Task: estimate the G0W0@r2SCAN, with the vacuum from r2SCAN result for the (100) surface plane of Rb₂B₉C₂N₇ (Amm2) (against: water).
Answer: ionization energy (G0W0) 1.90 eV and E_vac − E_CBM (G_0W_0) -0.82 eV

Task: estimate the r2SCAN meta-GGA result for PtCdSi (P4/nmm).
Answer: total magnetic moment per atom 0.00 Bohr magnetons per atom

Q: What does r2SCAN meta-GGA give for the (210) surface plane of A15 Mo₃Ge?
A: The surface energy γ is 2.68 J/m².

Q: What does r2SCAN meta-GGA give for NaLuO₂ (C2/m)?
A: The total magnetic moment per atom is 0.00 Bohr magnetons per atom.

Task: estimate the VASP (PBEsol with hybrid band edges) result for MoTe2, doped with 10^15.8 cm⁻³ As, grown at 800 °C with anion share 0.4.
Answer: log10 of the hole concentration in cm⁻³ 15.32 and supersaturation expressed as a chemical potential difference -0.907 eV

Q: What does DFT (PBE) give for the (001) surface of CsOs2P2 (I4/mmm)?
A: The work function is 1.16 eV.

Q: What does r2SCAN meta-GGA give for ScSiS₃ (R3̄)?
A: The formation enthalpy is -1.39 eV atom⁻¹.

Q: What does r2SCAN meta-GGA give for BaLa₂O₂F₄ (I4/mmm)?
A: The r2SCAN high-frequency relative permittivity is 3.00.

Q: What does HSE06 hybrid DFT give for LiCuSe (P4/nmm)?
A: The calculated bandgap energy is 2.02 eV.

Q: What does r2SCAN meta-GGA give for the (103) surface plane of Nd₂O₂Se (I4/mmm) (remark: 4f levels left out)?
A: The ionization potential is 4.18 eV.

Q: What does DFT (PBE) give for CsTa₂Se₄ (P6̄m2)?
A: The calculated bandgap energy is 0.00 eV.

Q: What does HSE06 with charged-cell correction give for Al-doped 4H-SiC (N_Al = 10^20.7 cm⁻³, T_growth = 2200 °C, anion share = 1)?
A: The acceptor level EA is 0.213 eV.

Task: estimate the HSE (33% exact exchange) defect energies in mass-action equations result for lithium-doped ZnO with a dopant concentration of 10^15.3 cm⁻³, annealed at 950 °C after growth at 1000 °C, an anion share of 0.85 and a hydrogen partial pressure of 10^0 bar (remark: hydrogen from H2 or its compound with the anion, whichever gives it the lower chemical potential).
Answer: electron chemical potential at room temperature 0.472 eV, solid solubility as log10(atoms/cm³) 20.06 and supersaturation expressed as a chemical potential difference -1.11 eV

Task: estimate the r2SCAN+rVV10 result for the (110) surface of YbPd (Pm-3m).
Answer: surface energy γ 1.18 J/m²

Q: What does r2SCAN meta-GGA give for the (112) surface of MgMoO3 (P-1)?
A: The surface energy γ is 1.21 J/m².

Task: estimate the VASP (PBEsol) result for arsenic-doped ZnTe with a dopant concentration of 10^18.5 cm⁻³, annealed at 375 °C after growth at 600 °C, an anion share of 0.1 and a hydrogen partial pressure of 10^0 bar (remark: an upper limit).
Answer: base-10 logarithm of the compensating charge per cubic centimeter 12

Task: estimate the DFT code (r2SCAN) result for Cu2O, doped with 10^18 cm⁻³ K, grown at 900 °C with anion share 0.4.
Answer: base-10 logarithm of the compensating charge per cubic centimeter 16.23

Task: estimate the DFT code (r2SCAN) result for WS₂ with 10^17.3 niobium dopant atoms per cubic centimetre, synthesized at 900 °C with the anion share set to 0.
Answer: log10 of the hole concentration in cm⁻³ 17.03 and supersaturation expressed as a chemical potential difference -1.10 eV

Task: estimate the r2SCAN+rVV10 result for ThB (Fm3̄m).
Answer: total magnetic moment per atom 0.00 Bohr magnetons per atom

Q: What does r2SCAN meta-GGA give for ThCuP₂ (P4/nmm)?
A: The formation enthalpy is -0.98 eV atom⁻¹.

Q: What does DFT (PBE) give for the (0001) surface plane of Pa₃O₄N₂Cl (R3̄m)?
A: The ionization potential is 7.71 eV.

Q: What does r2SCAN+rVV10 give for the (010) surface plane of Ga₂SnS₅ (Imm2)?
A: The semi-local DFT ionization potential (IP) is 5.75 eV and the semilocal EA is 3.98 eV.

Q: What does r2SCAN meta-GGA give for Na7O2Cl3 (I4/mmm)?
A: The formation enthalpy is -1.72 eV atom⁻¹.

Task: estimate the r2SCAN+rVV10 result for Ba₂ZnP₂ (Ibam).
Answer: formation enthalpy -1.11 eV atom⁻¹

Q: What does r2SCAN meta-GGA give for LaNdAl₄ (P6/mmm)?
A: The theoretical density is 4.55 g/cm^3, the ΔE vs. competing phases is 35 meV atom⁻¹ and the density of states at the Fermi energy is 0.47 per eV per atom.

Task: estimate the r2SCAN meta-GGA result for cubic YOF (F4̄3m).
Answer: shear elastic modulus 74 GPa and Young's modulus of elasticity 192 GPa

Q: What does PBEsol ΔSCF, scaled to measurement give for Ca2AlF7 (C2/m)?
A: The E_abs(Ce³⁺, lowest 4f→5d) is 4.51 eV and the Ce³⁺ 5d–4f emission energy is 3.92 eV.

Q: What does r2SCAN meta-GGA give for BaPd₂Ga₂ (C2/c)?
A: The total magnetic moment per atom is 0.00 Bohr magnetons per atom.

Q: What does r2SCAN+rVV10 give for ZrSe2S (P21/m)?
A: The total magnetic moment per atom is 0.00 Bohr magnetons per atom.

Q: What does VASP (PBEsol with hybrid band edges) give for cubic GaN, doped with 10^16 cm⁻³ Mg, grown at 1400 °C with anion share 0.9 and 10^−2 bar of hydrogen, annealed at 800 °C (remark: hydrogen from H2 or its compound with the anion, whichever gives it the lower chemical potential)?
A: The acceptor level EA is 0.127 eV.

Task: estimate the VASP (PBEsol) result for aluminum-doped GeO₂ with a dopant concentration of 10^15.2 cm⁻³, annealed at 950 °C after growth at 950 °C, an anion share of 1 and a hydrogen partial pressure of 10^0 bar (remark: hydrogen from H2 or its compound with the anion, whichever gives it the lower chemical potential).
Answer: electron chemical potential at room temperature 0.263 eV, acceptor level EA 0.112 eV and supersaturation expressed as a chemical potential difference -2.10 eV

Q: What does r2SCAN meta-GGA give for Ca₂YAcNi₈ (R3m)?
A: The max. atomic moment is 0.13 μB, the spontaneous magnetization is 0.04 T and the modulus of the electron spin polarization P(EF) is 24 %.